{"compound": "Ca2Si", "space_group": "Fm-3m", "method": "PBE", "compression modulus [GPa]": 37}
{"compound": "PdIrGeSi", "space_group": "Pm, #6", "method": "SevenNet-0 (machine-learned potential)", "compression modulus [GPa]": 140}
{"compound": "Cu2AuAg", "space_group": "Pmm2", "method": "EAM (force field)", "compression modulus [GPa]": 133}
{"compound": "Zn₄SbB₃O₁₀", "space_group": "Cm, #8", "method": "MACE-MPA-0 (machine-learned potential)", "compression modulus [GPa]": 62}
{"compound": "open-framework silicon (Si24)", "experiment": "bulk modulus 91 GPa (powder, synchrotron X-ray diffraction in a diamond anvil cell)", "method": "PET-MAD-S 1.6 (machine-learned potential)", "compression modulus [GPa]": 78}
{"compound": "KSrIn3P4", "space_group": "P-43m", "method": "PBEsol", "compression modulus [GPa]": 43}
{"compound": "Ir₂PtNiGe₄", "space_group": "Pm, #6", "method": "SevenNet-0 (machine-learned potential)", "compression modulus [GPa]": 136}
{"compound": "InGa₃Se₃S", "space_group": "P3m1, #156", "method": "PBE+D3(BJ)", "compression modulus [GPa]": 30}
{"compound": "dicobalt phosphide", "space_group": "Fm3̄m, #225", "method": "PBEsol", "compression modulus [GPa]": 251}
{"compound": "copper", "experiment": "bulk modulus 140 GPa (293 K, soft)", "method": "optB86b-vdW", "compression modulus [GPa]": 150}
{"compound": "cubic zirconium mononitride", "experiment": "bulk modulus 216 GPa (single crystal, from measured single-crystal elastic constants)", "method": "PBEsol", "compression modulus [GPa]": 270}
{"compound": "HfCrCN", "space_group": "P3m1, #156", "method": "MACE-MPA-0 (machine-learned potential)", "compression modulus [GPa]": 215}
{"compound": "TaSiC₂", "space_group": "R3m, #160", "method": "LDA", "compression modulus [GPa]": 219}
{"compound": "CoCu", "space_group": "P6̄m2, #187", "method": "PET-OMat-S (machine-learned potential)", "compression modulus [GPa]": 171}
{"compound": "Cd4Se3Te", "space_group": "Pmm2", "system": "on the lattice of Hg4Se3Te", "method": "LDA", "compression modulus [GPa]": 48}
{"compound": "wurtzite ZnS", "space_group": "P63mc", "experiment": "bulk modulus 76 GPa (single crystal)", "method": "PBEsol+D3", "compression modulus [GPa]": 94}
{"compound": "Mo₂Ti₂CN₃", "space_group": "R3m, #160", "method": "PET-OMAD-S (machine-learned potential)", "compression modulus [GPa]": 284}
{"compound": "Ta2HfSi6", "space_group": "C222", "method": "PET-OMat-S (machine-learned potential)", "compression modulus [GPa]": 167}
{"compound": "ZrVWC₂", "space_group": "R3m, #160", "method": "PET-OMAD-S (machine-learned potential)", "compression modulus [GPa]": 227}
{"compound": "Zr₂Ge₂PI", "space_group": "P4mm, #99", "method": "PET-MAD-S 1.6 (machine-learned potential)", "compression modulus [GPa]": 46}
{"compound": "YInN₂", "space_group": "P3̄m1, #164", "method": "PET-OMat-S (machine-learned potential)", "compression modulus [GPa]": 155}
{"compound": "MgZn₂S₂Se", "space_group": "P3m1, #156", "method": "PBE", "compression modulus [GPa]": 60}
{"compound": "δ-WN", "space_group": "P-6m2", "experiment": "bulk modulus 383 GPa", "method": "SevenNet-0 (machine-learned potential)", "compression modulus [GPa]": 391}
{"compound": "PdZnAl", "space_group": "F4̄3m, #216", "method": "MACE-MPA-0 (machine-learned potential)", "compression modulus [GPa]": 88}
{"compound": "CuNiTe2", "space_group": "R-3m", "method": "PET-OMat-S (machine-learned potential)", "compression modulus [GPa]": 79}
{"compound": "TiRuPtAl", "space_group": "P4mm, #99", "method": "SevenNet-l3i5 (machine-learned potential)", "compression modulus [GPa]": 241}
{"compound": "Y₅Al₃N₈", "space_group": "C2/m, #12", "method": "PET-OMat-S (machine-learned potential)", "compression modulus [GPa]": 108}
{"compound": "Cr₃AlN", "space_group": "Pm3̄m, #221", "method": "MACE-MPA-0 (machine-learned potential)", "compression modulus [GPa]": 217}
{"compound": "Ba₂InVO₆", "space_group": "P4/mmm, #123", "method": "PBEsol", "compression modulus [GPa]": 141}
{"compound": "Al₄TeSeS₂", "space_group": "P3m1, #156", "system": "in the unit cell of Ga₄TeSeS₂", "method": "MACE-MPA-0+D3(BJ) (machine-learned potential)", "compression modulus [GPa]": 31}
{"compound": "CsCl-type cobalt aluminide", "experiment": "bulk modulus 162 GPa", "method": "PBE", "compression modulus [GPa]": 180}
{"compound": "Ru2MnSn", "space_group": "Fm-3m", "method": "PBEsol", "remark": "not the ground state", "compression modulus [GPa]": 223}